DFT results

Formula & Symmetry & System & Functional & Mean atomic volume [A^3/atom] & experimental value \\
\hline
CoTaSc₂ & Imm2 & - & HSE06 & 18.1 & - \\
SnCa₂O₄ & I4/mmm & under 16 GPa & WC & 12.4 & SnCa2O4 (Pbam) at ambient pressure: volume = 13.02 Å³/atom (diffraction) \\
Cu₃Ag₅ & I4mm & - & r2SCAN & 15.1 & - \\
SnFe₇ & I4/mmm & - & LDA & 11.5 & - \\
CuMn₄Te₈ & F4̄3m & - & PBEsol & 24.0 & - \\
GaAl₂Pd₃Zr₃ & Amm2 & - & PBEsol & 17.3 & - \\
Hf2CuCo3 & P63/mmc & - & PBEsol & 13.2 & - \\
TaZrSr₂O₆ & Fm3̄m & - & PBEsol & 13.5 & - \\